Calculated properties

hcp cadmium (P6<sub>3</sub>/mmc, No. 194), ε<sub>biax</sub> = +2% in the (0001) plane / AM05 / wavenumber of the lowest-lying optical phonon at the Brillouin zone centre (negative if imaginary): 49.41 cm^-1
trigonal HgSTeZn (P3m1, No. 156) / DFT-PBEsol / ΔE<sub>f</sub>: -0.3 eV/atom
NbVWSe8 (Cm) / PET-MAD-S 1.6 (machine-learned potential) (remark: doubtful: it relaxed to a cell whose proportions differ from the given one's by over 8%) / V/N: 33 Å3/atom
orthorhombic Ge<sub>2</sub>IrTi (Pmn2<sub>1</sub>, No. 31), with the lattice vectors of TiNiGe<sub>2</sub> / AM05 / theoretical band gap: 0.0 eV
hexagonal C<sub>2</sub>WZr (P-6m2, No. 187), uniaxial strain ε = +1.2% along [1-100] / optB88-vdW / density of states within about 0.2 eV of the Fermi energy: 0.625 states/eV per atom / average v<sub>F</sub>: 3.075 10⁵ m/s
orthorhombic O<sub>4</sub>TaW (Cmmm, No. 65), ε<sub>biax</sub> = +2% in the (001) plane / DFT-PBEsol / density of states within about 0.2 eV of the Fermi energy: 0.432 states/eV per atom
orthorhombic CrFeNi<sub>2</sub> (Pmmm, No. 47), ε<sub>biax</sub> = -1.6% in the (001) plane / DFT-PBE / V/N: 11 Å3/atom
CdHgS2 (P-4m2) / DFT-r2SCAN / wavenumber of the lowest-lying optical phonon at the Brillouin zone centre (negative if imaginary): 31.01 cm^-1
tetragonal AgAs<sub>2</sub>CaCo (I-4m2, No. 119), ε<sub>biax</sub> = -0.75% in the (110) plane / DFT-PBEsol (remark: not the ground state) / density of states within about 0.2 eV of the Fermi energy: 0.720 states/eV per atom / electron spin polarization in an energy window around E<sub>F</sub>: -47.73 % / largest local magnetic moment (spin contribution): 0.782 μ_B / energy difference ΔE with respect to the unstrained lattice: 0.435 meV/atom / mean in-plane stress σ<sub>∥</sub> (positive = tensile): -0.596 GPa
rhombohedral AsGaInP (R3m, No. 160), uniaxial strain ε = -0.75% along [0001] / DFT-PBE / theoretical band gap: 0.0 eV
monoclinic AlGa<sub>2</sub>N<sub>4</sub>Sb (Pm, No. 6) / DFT-PBEsol / average Sb-site bond length (4 nearest neighbors): 2.243 angstrom
HfTa2NbC4 (Cm) / PET-MAD-S 1.6 (machine-learned potential) / wavenumber of the lowest-lying optical phonon at the Brillouin zone centre (negative if imaginary): 88.59 cm^-1
Ag4OI2 (I4/mmm) / SevenNet-l3i5 (machine-learned potential) / elastic modulus C<sub>44</sub>: 5.20 GPa
trigonal Ge<sub>2</sub>PbSnTe<sub>5</sub> (P3m1, No. 156), at 1 GPa / WC (remark: doubtful) / density of states within about 0.2 eV of the Fermi energy: 0.493 states/eV per atom
NaCl-type nickel monocarbide / AM05 / ΔE<sub>f</sub>: 1.0 eV/atom
orthorhombic Au<sub>3</sub>Bi<sub>2</sub>Cu<sub>3</sub> (Amm2, No. 38), with the lattice vectors of Au<sub>3</sub>Cu<sub>3</sub>Sn<sub>2</sub> / DFT (LDA) / density of states within about 0.2 eV of the Fermi energy: 0.312 states/eV per atom
anti-NiAs-type niobium nitride, starting from the P63/mmc structure / DFT-PBE / elastic Debye temperature θ<sub>D</sub>: 737.9 K; vs measured: NbN (phase not stated): Debye temperature 309 K
tetragonal Nd<sub>2</sub>NiO<sub>4</sub> (I4/mmm, No. 139), at 9 GPa / SevenNet-l3i5 (machine-learned potential) (remark: not the ground state) / V/N: 12 Å3/atom; vs measured: Nd2NiO4 (I4/mmm) at ambient pressure: volume 12.96 Å³/atom (diffraction)
tetragonal CHf<sub>4</sub>Sb<sub>4</sub> (I4/mmm, No. 139) / DFT-PBEsol / density of states within about 0.2 eV of the Fermi energy: 0.873 states/eV per atom
rhombohedral FePd<sub>3</sub> (R-3m, No. 166) / optB86b-vdW / net magnetic moment μ: 0.9 μB per atom; vs measured: FePd3 (Pm-3m): saturation moment per atom 1.09 μB (experimental moment per formula unit)
CsCl-type CoSi / DFT-PBEsol (remark: without LO-TO splitting) / highest optical phonon frequency at Γ: 283 cm^-1; vs measured: CoSi (P213): highest zone-centre phonon 420 cm⁻¹ (single crystal, infrared reflectivity)
Ir2CoNiSi4 (Pm) / DFT-PBE / ΔE<sub>f</sub>: -0.6 eV/atom
L10 CoPt (P4/mmm, No. 123) / DFT-PBEsol / density of states within about 0.2 eV of the Fermi energy: 1.108 states/eV per atom / average v<sub>F</sub>: 3.874 10⁵ m/s / electron spin polarization in an energy window around E<sub>F</sub>: -61.95 % / largest local magnetic moment (spin contribution): 1.817 μ_B / direction-averaged Drude plasma frequency: 7.071 eV / in-plane Drude plasma frequency: 7.289 eV; vs measured: ordered moment 1.7 μB (for Co, on a powder)
PdCo3 (P-6m2) / WC / net magnetic moment μ: 1.4 μB per atom
tetragonal AuO<sub>6</sub>ScZr<sub>2</sub> (I-42m, No. 121) / DFT-PBEsol / ρ: 6.951 g/cm3 / average nearest-neighbor distance ⟨d<sub>NN</sub>⟩: 2.147 angstrom / lattice parameter a: 5.446 angstrom / c-axis length: 8.382 angstrom / average Au-site bond length (20 nearest neighbors): 3.098 angstrom
trigonal B<sub>2</sub>GaN<sub>2</sub>P (P3m1, No. 156) / DFT (LDA) / theoretical smallest direct gap: 1.337 eV
monoclinic N<sub>2</sub>ScY (C2, No. 5) / r2SCAN+D3(BJ) / theoretical band gap: 0.5 eV
Ni6Si2Ge (P-6) / DFT-PBE / density of states within about 0.2 eV of the Fermi energy: 0.318 states/eV per atom
monoclinic CaCu<sub>7</sub>HfHg<sub>3</sub> (Pm, No. 6) / DFT-PBEsol / V/N: 16 Å3/atom
anatase (titanium dioxide), ε<sub>biax</sub> = -1% in the (001) plane / r2SCAN+D3(BJ) (remark: without LO-TO splitting) / highest optical phonon frequency at Γ: 660 cm^-1; vs measured: unstrained TiO2 (anatase, I41/amd): highest zone-centre phonon 639 cm⁻¹ (powder, Raman)
Ruddlesden-Popper strontium orthotitanate (I4/mmm, No. 139) / DFT-PBE / ρ: 4.900 g/cm3 / average nearest-neighbor distance ⟨d<sub>NN</sub>⟩: 2.123 angstrom / lattice parameter a: 3.921 angstrom / c-axis length: 12.65 angstrom / average Ti-site bond length (6 nearest neighbors): 1.974 angstrom; vs measured: density 4.7 g/cm³, a = 3.885, c = 12.59 Å (powder diffraction)
trigonal Al<sub>3</sub>AsP<sub>2</sub> (P3m1, No. 156) / HSE06@PBE / theoretical smallest direct gap: 3.245 eV